O$_{9}$TeW$_{2}$ (P4/mmm) ((001)-plane biaxial strain: +2%) was studied in PET-OMAD-S (machine-learned potential), where its average volume per atom equals 14.7 Å³ per atom. Within r²SCAN, GeSi$_{11}$ (Cm) (remark: doubtful) is found to have an electron effective mass of 0.27 m_e. GeO$_{6}$Si$_{2}$ (C2) was studied in HSE06@PBE, where its calculated band-gap energy equals 6.49 eV. Within MACE-MPA-0+D3(BJ) (machine-learned potential), Sb$_{2}$Te$_{3}$ (R$\bar{3}$m) is found to have a frequency of the lowest Γ-point optical mode (negative values denote imaginary frequencies) of 55.86 cm⁻¹. TiTaN2O (Fmmm) was studied in PBE, where its average volume per atom equals 11.7 Å³ per atom. Measurements on unstrained MgO3Si (Pbca) find a volume of 10.43 Å³/atom (diffraction). high-temperature clinoenstatite (MgO$_{3}$Si) (C2/c) ((001)-plane biaxial strain: -3%) was studied in PET-MAD-S 1.6 (machine-learned potential), where its average volume per atom equals 10.4 Å³ per atom. Within r²SCAN, NbW (Pm$\bar{3}$m) (16 GPa) is found to have an average volume per atom of 15.9 Å³ per atom. FeNi4Ag3O8 (C2/m) was studied in r²SCAN, where its net magnetization equals 0.13 μ_B/atom. Measurements on CaF2 (Fm-3m) find a smallest direct gap of 12.1 eV (far-UV reflectance). CaF$_{2}$ (P4/mmm) was studied in SCAN, where its calculated minimum direct band gap equals 6.390 eV. When Br2Ni (R-3m) is measured, the ordered moment is 2 μB (for Ni). Br$_{2}$Ni (P$\bar{3}$m1) was studied in LAK, where its maximum local spin moment equals 1.548 μ_B. In experiments on Zr3N4 (cubic (c-Zr3N4), I-43d), the band gap is 1.6 eV. Zr3N4 (Fd-3m) was studied in HSE06@PBE, where its calculated band-gap energy equals 1.77 eV. Within PBE, GaMgO$_{4}$Sc (R3m) ([0001] axis strained uniaxially by +4.5%) is found to have an average volume per atom of 11.8 Å³ per atom.